First-principles data

At the GGA-PBEsol level, NbO8Si2Y [I-4] shows a volume of 9.9 Å³/atom.
At the HSE06@PBE level, As2Sb2SeTe5 [Pm] (+1% biaxial strain in the (001) plane, other dimensions held) (remark: doubtful: the k-points may have missed a band edge, or a crossing of bands) shows a calculated smallest direct gap of 0.381 eV.
According to GGA-PBEsol, O3SnZr [Pm-3m] has an energy of formation of -2.38 eV/atom.
At the GGA-PBE level, NaBiSe2 [Fd-3m] shows a density of 5.889 g/cm³, a mean distance to the nearest neighbour of 2.998 Å and a lattice constant a of 12.07 Å. When NaBiSe2 (NaCl type, disordered cations, Fm-3m) is measured, the density is 6.4 g/cm³ (powder, pycnometer).
According to GGA-PBE, MoS8Sn3 [R-3m] (+2.4% biaxial strain in the (0001) plane, other dimensions held) has a density of states within about 0.4 eV of the Fermi level of 0.493 states/eV per atom, an energy relative to the unstrained cell of 5.875 meV/atom and a mean in-plane stress, positive in tension of 1.660 GPa.
According to GLLB-SC, HfPtS4 [P2/m] has a hole mass (harmonic mean over directions) of 0.570 m_e.
According to GGA-PBE, AgF6TiTl2 [Fm-3m] (+1% biaxial strain in the (001) plane) has a density of 5.996 g/cm³, a mean distance to the nearest neighbour of 2.244 Å, a shortest distance from F to its first shell of neighbours of 1.914 Å, a longest distance from F to its first shell of neighbours of 1.916 Å and a strain normal to the (001) plane of -0.846 %.
At the GFN1-xTB (tight binding) level, As2In7P5 [R3m] (+1.2% uniaxial strain along [0001]) shows an energy relative to the unstrained cell of 0.933 meV/atom and a uniaxial stress, positive in tension of 0.943 GPa.
At the PBEsol0 level, BrCs2I [Fm-3m] (-0.8% biaxial strain in the (001) plane) shows a calculated band gap of 5.86 eV.
According to GGA-PBE, AlInN4Sc2 [Cm] (at 5 GPa) (remark: without LO-TO splitting) has a top optical phonon of 649 cm-1.
At the TPSS level, Hf3ZrN4 [Imm2] (+2% uniaxial strain along [010], other dimensions held) shows a density of states within about 0.2 eV of the Fermi level of 0.267 states/eV per atom.
At the MACE-MPA-0 (machine-learned potential) level, GaO3Ti [R3c] shows a volume of 10.6 Å³/atom.
According to LDA, AgAu2In2 [P3m1] (+3% biaxial strain in the (0001) plane) (remark: doubtful) has a density of states within about 0.2 eV of the Fermi level of 0.368 states/eV per atom.
At the GGA-PBEsol level, C4NbSi2Ta [P3m1] (P3m1 order with 30% unlike pairs) shows a density of 6.463 g/cm³, a mean distance to the nearest neighbour of 1.958 Å, a lattice constant a of 3.202 Å and a lattice constant c of 21.88 Å.
At the PET-OMAD-S (machine-learned potential) level, rock-salt ScP [Fm-3m] shows a volume of 18.0 Å³/atom. Experiment gives ScP (Fm-3m) a volume of 18.74 Å³/atom (diffraction).
At the rigid-ion Morse (force field) level, tetragonal O2Zr (remark: doubtful; without LO-TO splitting) shows a top optical phonon of 714 cm-1. When it is measured, the highest zone-centre phonon is 648 cm⁻¹ (tetragonal, powder, Raman spectroscopy).